DFT results

crystal, symmetry, system, functional, remark, result, observed
CaAg2GeO4, I-42m, +2.4% uniaxial strain along [100], DFT-PBEsol, -, cell parameter along the c axis 9.739 Å; density 5.410 g/cc; mean nearest-neighbour distance 1.966 Å; shortest Ge–X distance (X in the first shell) 1.773 Å; longest Ge–X distance (X = first-shell neighbor) 1.773 Å; mean strain normal to the load axis -1.098 %, -
Pb3Sn2S2Se3, "R3m, rhombohedral", -3% isotropic strain within the (001) plane, DFT-PBEsol, -, cell parameter along the c axis 53.26 Å; density 7.500 g/cc; mean nearest-neighbour distance 2.934 Å; shortest S–X distance (X in the first shell) 2.852 Å; longest S–X distance (X = first-shell neighbor) 2.951 Å; out-of-plane strain ε⊥ for the (001) orientation 3.257 %, -
intermetallic Y5Pb3, "P63/mcm, hexagonal", +3% isotropic strain within the (10-10) plane, DFT-r2SCAN, -, cell parameter along the c axis 6.860 Å; density 7.199 g/cc; mean nearest-neighbour distance 3.150 Å; shortest Y–X distance (X in the first shell) 3.083 Å; longest Y–X distance (X = first-shell neighbor) 4.068 Å; out-of-plane strain ε⊥ for the (10-10) orientation -1.440 %, -
BaCuHfO4 (barium copper hafnium oxide), "I4mm, tetragonal", P = 8 GPa, DFT-PBEsol, doubtful, cell parameter along the c axis 12.60 Å, -
LaPd2Ge2, I4/mmm, at 8 GPa, DFT-r2SCAN, doubtful, cell parameter along the c axis 9.968 Å, "LaPd2Ge2 (CeAl2Ga2 type, I4/mmm) at ambient pressure: a = 4.338, c = 10.063 Å"
cristobalite-like germanium(IV) selenide, "I-42d, tetragonal", [100] axis strained uniaxially by -2.4%, DFT-PBEsol, -, cell parameter along the c axis 9.832 Å; density 4.834 g/cc; mean nearest-neighbour distance 2.377 Å; shortest Ge–X distance (X in the first shell) 2.377 Å; longest Ge–X distance (X = first-shell neighbor) 2.379 Å; mean strain normal to the load axis 0.428 %, "unstrained GeSe2 (I-42d): a = 5.731, c = 9.691 Å (powder X-ray diffraction); unstrained GeSe2 (layered, α-GeS2 type, P21/c): density = 4.39 g/cm³"
ordered Sn0.5Ge0.5Se0.5Te0.5, "R3m, rhombohedral", -0.5% isotropic strain within the (11-20) plane, DFT-PBE, -, cell parameter along the c axis 21.59 Å; density 5.911 g/cc; mean nearest-neighbour distance 2.863 Å; shortest Se–X distance (X in the first shell) 2.860 Å; longest Se–X distance (X = first-shell neighbor) 3.099 Å; out-of-plane strain ε⊥ for the (11-20) orientation 0.240 %, -
MgZn2-type Be2Cr, -, -0.8% isotropic strain within the (10-10) plane, DFT-PBE, doubtful, cell parameter along the c axis 6.851 Å; density 4.439 g/cc; mean nearest-neighbour distance 2.192 Å; shortest Cr–X distance (X in the first shell) 2.446 Å; longest Cr–X distance (X = first-shell neighbor) 2.596 Å; out-of-plane strain ε⊥ for the (10-10) orientation 0.326 %, "unstrained Be2Cr (MgZn2 type (C14), P63/mmc): a = 4.26, c = 6.988 Å; unstrained Be2Cr (P63/mmc): density = 4.34 g/cm³ (X-ray density)"
intermetallic MnFeCo2, "P4mm, tetragonal", [100] axis strained uniaxially by +1%, DFT-PBEsol, doubtful, cell parameter along the c axis 6.931 Å; density 9.190 g/cc; mean nearest-neighbour distance 2.432 Å; shortest Co–X distance (X in the first shell) 2.432 Å; longest Co–X distance (X = first-shell neighbor) 2.468 Å; mean strain normal to the load axis -0.089 %, -
ZrBeSi (zirconium beryllium silicide), "P63/mmc, hexagonal", -1.5% isotropic strain within the (10-10) plane, DFT-r2SCAN, -, cell parameter along the c axis 7.140 Å; density 5.000 g/cc; mean nearest-neighbour distance 2.351 Å; shortest Zr–X distance (X in the first shell) 2.774 Å; longest Zr–X distance (X = first-shell neighbor) 2.821 Å; out-of-plane strain ε⊥ for the (10-10) orientation 0.756 %, "unstrained ZrBeSi (B8_2, P63/mmc): a = 3.722, c = 7.232 Å; unstrained ZrBeSi (filled NiAs type, P63/mmc): density = 4.95 g/cm³ (X-ray diffraction)"
CsSnClIBr, "P4/mmm, tetragonal", [100] axis strained uniaxially by -2.4%, DFT-r2SCAN, -, cell parameter along the c axis 22.22 Å; density 4.062 g/cc; mean nearest-neighbour distance 3.109 Å; shortest Sn–X distance (X in the first shell) 2.731 Å; longest Sn–X distance (X = first-shell neighbor) 3.056 Å; mean strain normal to the load axis 0.323 %, -
alpha-aluminum trihydride, -, -0.75% isotropic strain within the (10-10) plane, DFT-PBEsol, -, cell parameter along the c axis 11.68 Å; density 1.583 g/cc; mean nearest-neighbour distance 1.720 Å; shortest Al–X distance (X in the first shell) 1.719 Å; longest Al–X distance (X = first-shell neighbor) 1.723 Å; out-of-plane strain ε⊥ for the (10-10) orientation 0.153 %, "unstrained AlH3 (R-3c): a = 4.449, c = 11.804 Å (powder); unstrained AlH3 (α, R-3c): density = 1.477 g/cm³"
PbSnI6 (lead tin iodide), "R3, rhombohedral", [11-20] axis strained uniaxially by -2.4%, r²SCAN+D3(BJ), -, cell parameter along the c axis 20.25 Å; density 5.386 g/cc; mean nearest-neighbour distance 2.928 Å; shortest I–X distance (X in the first shell) 2.883 Å; longest I–X distance (X = first-shell neighbor) 3.242 Å; mean strain normal to the load axis 0.750 %, -
Sr2TiTaO6 (strontium titanium tantalum oxide), "P4/mmm, tetragonal", [100] axis strained uniaxially by +3%, DFT-PBE, -, cell parameter along the c axis 7.984 Å; density 6.311 g/cc; mean nearest-neighbour distance 2.151 Å; shortest Sr–X distance (X in the first shell) 2.712 Å; longest Sr–X distance (X = first-shell neighbor) 2.984 Å; mean strain normal to the load axis -0.594 %, -
Ba2HgCuO4 (barium mercury copper oxide), "P4/mmm, tetragonal", +1.6% isotropic strain within the (100) plane, DFT-PBEsol, -, cell parameter along the c axis 9.780 Å; density 6.789 g/cc; mean nearest-neighbour distance 2.151 Å; shortest Hg–X distance (X in the first shell) 1.997 Å; longest Hg–X distance (X = first-shell neighbor) 1.997 Å; out-of-plane strain ε⊥ for the (100) orientation -0.990 %, "unstrained Ba2HgCuO4 (P4/mmm): a = 3.878, c = 9.507 Å"
hcp Sc, P63/mmc, +0.75% biaxial strain in the (10-10) plane, DFT-r2SCAN, -, cell parameter along the c axis 5.230 Å; density 2.968 g/cc; mean nearest-neighbour distance 3.245 Å; shortest Sc–X distance (X in the first shell) 3.245 Å; longest Sc–X distance (X = first-shell neighbor) 3.354 Å; out-of-plane strain ε⊥ for the (10-10) orientation -0.539 %, "unstrained Sc (hcp, P63/mmc): density = 2.992 g/cm³ (293 K, X-ray); unstrained Sc (hexagonal, P63/mmc): a = 3.31, c = 5.28 Å"
ScTlS2, P63/mmc, +2% biaxial strain in the (10-10) plane, DFT-r2SCAN, -, cell parameter along the c axis 15.26 Å; density 5.456 g/cc; mean nearest-neighbour distance 2.753 Å; shortest Tl–X distance (X in the first shell) 3.228 Å; longest Tl–X distance (X = first-shell neighbor) 3.253 Å; out-of-plane strain ε⊥ for the (10-10) orientation -1.219 %, "unstrained ScTlS2 (P63/mmc): a = 3.761, c = 14.942 Å (powder)"
lonsdaleite (carbon), -, -1.5% isotropic strain within the (10-10) plane, DFT-PBE, -, cell parameter along the c axis 4.117 Å; density 3.596 g/cc; mean nearest-neighbour distance 1.526 Å; shortest C–X distance (X in the first shell) 1.526 Å; longest C–X distance (X = first-shell neighbor) 1.542 Å; out-of-plane strain ε⊥ for the (10-10) orientation 0.144 %, "unstrained C (P63/mmc): a = 2.518, c = 4.183 Å (polycrystal, XRD Rietveld refinement); unstrained C (graphite, P63/mmc): density = 2.3 g/cm³ (HOPG)"
ZrSnO4 (zirconium tin oxide), "I-4m2, tetragonal", -, DFT-PBEsol, doubtful, cell parameter along the c axis 10.79 Å; mean distance between the tin site and the 6 closest atoms 2.072 Å, -
AgCu2Au, P3m1, -1.2% biaxial strain in the (10-10) plane, DFT-PBEsol, -, cell parameter along the c axis 8.622 Å; density 12.63 g/cc; mean nearest-neighbour distance 2.563 Å; shortest Ag–X distance (X in the first shell) 2.662 Å; longest Ag–X distance (X = first-shell neighbor) 2.915 Å, -
intermetallic PtNi3AuZn3, "P-4m2, tetragonal", +0.8% isotropic strain within the (100) plane, DFT-PBE, -, cell parameter along the c axis 7.611 Å; density 11.78 g/cc; mean nearest-neighbour distance 2.650 Å; shortest Pt–X distance (X in the first shell) 2.661 Å; longest Pt–X distance (X = first-shell neighbor) 2.711 Å; out-of-plane strain ε⊥ for the (100) orientation -1.071 %, -
HfTi2N3, I4/mmm, -1.2% biaxial strain in the (100) plane, DFT-PBEsol, -, cell parameter along the c axis 12.83 Å; density 8.789 g/cc; mean nearest-neighbour distance 2.075 Å; shortest Ti–X distance (X in the first shell) 2.033 Å; longest Ti–X distance (X = first-shell neighbor) 2.222 Å; out-of-plane strain ε⊥ for the (100) orientation 0.808 %, -
Fe3SeTe2, P4mm, +1.5% uniaxial strain along [100], PBE+D3(BJ), -, cell parameter along the c axis 18.18 Å; density 7.172 g/cc; mean nearest-neighbour distance 2.471 Å; shortest Te–X distance (X in the first shell) 2.557 Å; longest Te–X distance (X = first-shell neighbor) 2.577 Å; mean strain normal to the load axis -0.579 %, -
CuAu-ordered In0.5Ga0.5Sb, -, [100] axis strained uniaxially by +1.6%, DFT-PBEsol, -, cell parameter along the c axis 6.286 Å; density 5.593 g/cc; mean nearest-neighbour distance 2.711 Å; shortest Ga–X distance (X in the first shell) 2.676 Å; longest Ga–X distance (X = first-shell neighbor) 2.690 Å; mean strain normal to the load axis -0.435 %, -
MgZn5O6 (magnesium zinc oxide), "P3m1, trigonal", +3% isotropic strain within the (10-10) plane, DFT-PBEsol, -, cell parameter along the c axis 16.06 Å; density 5.085 g/cc; mean nearest-neighbour distance 1.989 Å; shortest Mg–X distance (X in the first shell) 1.972 Å; longest Mg–X distance (X = first-shell neighbor) 2.010 Å; out-of-plane strain ε⊥ for the (10-10) orientation -3.293 %, -
ordered Na0.5Li0.5TaO3, "R3, rhombohedral", -3% isotropic strain within the (10-10) plane, DFT-PBE, -, cell parameter along the c axis 13.48 Å; density 7.234 g/cc; mean nearest-neighbour distance 1.977 Å; shortest Li–X distance (X in the first shell) 2.097 Å; longest Li–X distance (X = first-shell neighbor) 2.345 Å; out-of-plane strain ε⊥ for the (10-10) orientation 1.815 %, -
intermetallic Ti3Ta2Al11, "P4mm, tetragonal", [100] axis strained uniaxially by +2.4%, DFT-PBEsol, -, cell parameter along the c axis 16.46 Å; density 5.273 g/cc; mean nearest-neighbour distance 2.768 Å; shortest Al–X distance (X in the first shell) 2.754 Å; longest Al–X distance (X = first-shell neighbor) 2.927 Å; mean strain normal to the load axis -0.651 %, -
Cd2Zn3S5, R3m, -2% biaxial strain in the (11-20) plane, DFT-PBEsol, -, cell parameter along the c axis 47.57 Å; density 4.607 g/cc; mean nearest-neighbour distance 2.338 Å; shortest Zn–X distance (X in the first shell) 2.294 Å; longest Zn–X distance (X = first-shell neighbor) 2.363 Å; out-of-plane strain ε⊥ for the (11-20) orientation 2.149 %, -
wurtzite aluminium nitride, "P63mc, hexagonal", +1.6% isotropic strain within the (10-10) plane, DFT (LDA), -, cell parameter along the c axis 5.012 Å; density 3.282 g/cc; mean nearest-neighbour distance 1.879 Å; shortest Al–X distance (X in the first shell) 1.879 Å; longest Al–X distance (X = first-shell neighbor) 1.902 Å; out-of-plane strain ε⊥ for the (10-10) orientation -0.978 %, "unstrained AlN (wurtzite, P63mc): a = 3.11, c = 4.97 Å, density = 3.26 g/cm³ (300 K)"
ordered Cd0.2Zn0.8Se, "I-4m2, tetragonal", -1% isotropic strain within the (100) plane, DFT-PBEsol, -, cell parameter along the c axis 28.49 Å; density 5.499 g/cc; mean nearest-neighbour distance 2.452 Å; shortest Se–X distance (X in the first shell) 2.430 Å; longest Se–X distance (X = first-shell neighbor) 2.605 Å; out-of-plane strain ε⊥ for the (100) orientation 0.848 %, -
copper indium oxide, "P4mm, tetragonal", -, DFT-PBE, doubtful, cell parameter along the c axis 3.320 Å, -
Li2MnFeO4 (lithium manganese iron oxide), "P2, monoclinic", -1.5% isotropic strain within the (001) plane, DFT-PBE, doubtful, cell parameter along the c axis 4.368 Å; longest O–X distance (X = first-shell neighbor) 2.203 Å; out-of-plane strain ε⊥ for the (001) orientation 1.753 %, -